Computed values

Formula & Space group & Case & expt. & Method & Result \\
\hline
Cu$_2$S$_2$Se$_2$SiZn & C2, No. 5 & - & - & DFT-r2SCAN & m$_h$* along the lightest direction 0.88 m0; maximum eigenvalue of the hole effective-mass tensor 0.99 m0; density of states effective mass of holes m$_{dh}$ 1.69 m0; separation ΔE between the top valence band and the next lower band at the hole band edge 0.00 eV; closest approach in energy of the top valence band to the next lower band around the VBM 0.00 eV; magnitude of the exchange splitting of the valence band edge 0.00 eV \\
BCo$_3$O$_5$ & Pbam, No. 55 & compare: mixture & - & RPBE & electronic band gap from the Hammer–Hansen–Nørskov (RPBE) functional 0.06 eV \\
Ge$_2$O$_5$Sr & Cmce, No. 64 & - & - & DFT-r2SCAN & bulk modulus B 123 GPa \\
Ga$_{16}$Hf$_6$Rh$_7$ & Fm$\bar{3}$m, No. 225 & - & - & DFT-r2SCAN & ΔH$_f$ -0.65 eV per atom \\
Ag$_2$BeSiTe$_4$ & I$\bar{4}$, No. 82 & - & - & DD-r2SCANH with spin-orbit coupling & bandgap difference (lowest direct − fundamental, DD-r2SCANH) 0.18 eV \\
Ag$_2$HgSe$_3$SnTe & P1, No. 1 & - & - & DFT-r2SCAN & modulus of rigidity 12 GPa; E 34 GPa \\
Pt$_3$Sc$_2$Ti & Immm, No. 71 & - & - & revTPSS & ΔH$_f$ -1.07 eV per atom \\
CsPt$_2$S$_3$ & R$\bar{3}$m, No. 166 & - & - & DFT-r2SCAN & density 6.59 g/cm³; energy above the convex hull of competing phases -57 meV atom⁻¹; cohesive energy 4.32 eV per atom \\
CuHg2InS4 & Pmn21 & - & - & DFT-HSE06 & calculated bandgap energy 0.72 eV \\
LiCaTa2O6F & Imma & (211) surface & - & DFT-r2SCAN & surface energy σ 1.23 J/m² \\
chalcopyrite N$_2$NaP & - & - & volume 10.78 Å³/atom (diffraction) & r2SCANh & cell volume per atom 10.7 Å³/atom \\
AsIn$_3$P$_2$ & Cc, No. 9 & - & - & HSE06 with spin-orbit coupling where it matters, averaged at 300 K, over all directions & direction-averaged hole mass from HSE06 0.49 m0 \\
Nd5V2O12 & C2/m & - & - & DFT-r2SCAN & lowest optical phonon frequency ω$_{opt}$(Γ) -284 1/cm; highest Γ-point phonon frequency without LO–TO splitting 712 1/cm \\
As$_2$MnO$_6$ & P$\bar{3}$1m, No. 162 & - & - & DFT-r2SCAN & largest atom-resolved magnetic moment 4.30 μ_B; magnetization 0.00 T; ferromagnetic stabilization energy relative to the lowest competing magnetic order -8 meV per magnetic atom \\
ordered Sr$_{0.2}$Ca$_{0.8}$O & C2/m, No. 12 & - & - & DD-r2SCANH with spin-orbit coupling & calculated bandgap energy 6.54 eV \\
Ca$_2$Cu$_3$Ga$_6$ & R$\bar{3}$c, No. 167 & - & - & DFT-r2SCAN & magnetic moment 0.00 Bohr magnetons per atom \\